{"formula": "Na4TeO5", "sg": "P-1", "case": "at 4 GPa", "xc": "HSE06@PBE", "theoretical direct band gap [eV]": 3.992}
{"formula": "Sn2Si4C5Ge", "sg": "P3m1", "case": "-1% biaxial strain in the (0001) plane", "xc": "LDA", "density of states within about 0.4 eV of the Fermi energy [states/eV per atom]": 0.159}
{"formula": "Ba₂LaFeO₆ (barium lanthanum iron oxide)", "sg": "Fm-3m", "xc": "PBE", "maximum local spin moment [μB]": 2.340}
{"formula": "Ba₆SiGeO₁₀", "sg": "I-42m", "xc": "PBEsol", "atomic volume [Å³/atom]": 17}
{"formula": "CaLa₂S₄ (calcium lanthanum sulphide)", "sg": "I-42d", "xc": "vdW-DF2", "m_e* [m_0]": 0.60}
{"formula": "WMoSi4", "sg": "Cmmm", "case": "+3% biaxial strain in the (100) plane", "xc": "PBEsol", "density of states within about 0.2 eV of the Fermi energy [states/eV per atom]": 0.113, "strain energy [meV/atom]": 39.42, "average in-plane stress (tensile positive) [GPa]": 14.54}
{"formula": "ZrO₂ (zirconium(IV) oxide)", "sg": "P4₂/nmc", "xc": "rigid-ion Morse (force field)", "remark": "doubtful", "atomic volume [Å³/atom]": 11, "expt.": "volume = 11.16 Å³/atom (diffraction)"}
{"formula": "Ti₃CrMo₂N₆ (titanium chromium molybdenum nitride)", "sg": "P-6", "case": "+1.5% biaxial strain parallel to (0001), zero out-of-plane strain", "xc": "RPBE", "magnetization M [μ_B/atom]": 0.1}
{"formula": "YTaO₄ (yttrium orthotantalate)", "sg": "Cmmm", "xc": "PBE", "remark": "doubtful", "m_e* [m_0]": 0.90}
{"formula": "zinc-blende CuCl", "sg": "F-43m", "xc": "PW91", "B_0 [GPa]": 50, "expt.": "bulk modulus = 40 GPa (cubic ZnS type, mean cation polyhedral modulus, equals crystal's by symmetry)"}
{"formula": "Ag-Cu-Al compound Ag₄CuAl₅", "sg": "P-6m2", "case": "applied [11-20]–[0001] shear of +3.38%", "xc": "PBE", "density of states within about 0.2 eV of the Fermi energy [states/eV per atom]": 0.265}
{"formula": "MgZn₃SSe₃", "sg": "Pm", "xc": "PBE0@PBE", "theoretical band gap [eV]": 3.4}
{"formula": "SnPbGe₂ (tin lead germanide)", "sg": "Pmm2", "case": "applied [010]–[100] shear of +3%", "xc": "PBEsol", "density of states within about 0.2 eV of the Fermi energy [states/eV per atom]": 0.194, "average electron speed at the Fermi level [10⁵ m/s]": 5.649, "strain energy [meV/atom]": 1.257, "tangential stress [GPa]": 0.443}
{"formula": "D022 MoAl₃", "xc": "MACE-MPA-0 (machine-learned potential)", "minimum optical phonon frequency ω_min at the Γ point (imaginary modes negative) [1/cm]": 181.7}
{"formula": "HgZn₃Se₂Te₂", "sg": "P3m1", "case": "(0001) in-plane biaxial strain of -1.5%", "xc": "PET-OMAD-S (machine-learned potential)", "atomic volume [Å³/atom]": 26}
{"formula": "Hg₃Zn₃S₅Se", "sg": "P3m1", "xc": "MACE-MPA-0+D3(BJ) (machine-learned potential)", "B_0 [GPa]": 61}
{"formula": "6H-cadmium diiodide", "sg": "P-3m1", "case": "(0001) in-plane biaxial strain of +3%", "xc": "PBE+D3(BJ)", "atomic volume [Å³/atom]": 37, "expt.": "unstrained CdI2 (P3m1): volume = 35.45 Å³/atom (diffraction)"}
{"formula": "Mo₃WS₈ (molybdenum tungsten sulfide)", "sg": "Imm2", "case": "(010) in-plane biaxial strain of +1.5%", "xc": "PBE+D3(BJ)", "atomic volume [Å³/atom]": 18}
{"formula": "MgNi3O4", "sg": "R-3m", "case": "+2.4% biaxial strain in the (11-20) plane, other dimensions held", "xc": "PBEsol", "maximum local spin moment [μB]": 1.282, "strain energy [meV/atom]": 13.51, "average in-plane stress (tensile positive) [GPa]": 10.09}
{"formula": "HfSiC₂", "sg": "P3m1", "xc": "PET-OMat-S (machine-learned potential)", "remark": "without LO-TO splitting", "highest phonon wavenumber at q = 0 (without LO–TO splitting) [1/cm]": 821}
{"formula": "Co-Ni-Al compound CoNi₄Al₅", "sg": "P4/mmm", "case": "uniaxially strained by +0.5% along [100]", "xc": "PET-MAD-S 1.6 (machine-learned potential)", "atomic volume [Å³/atom]": 12}
{"formula": "gamma-calcium orthosilicate", "sg": "Pnma", "case": "+2% biaxial strain parallel to (100), zero out-of-plane strain", "xc": "PBEsol", "m_e* [m_0]": 0.52}
{"formula": "Nb2CO2", "case": "sheet, -2% biaxial strain in its plane", "xc": "r2SCAN", "density of states within about 0.2 eV of the Fermi energy [states/eV per atom]": 0.196, "strain energy [meV/atom]": 17.95, "mean normal membrane stress (tension positive) [N/m]": -8.639}
{"formula": "Li-In-Ga-Bi compound Li₄In₂GaBi", "sg": "R-3m", "xc": "AM05", "ΔE_f [eV per atom]": -0.3}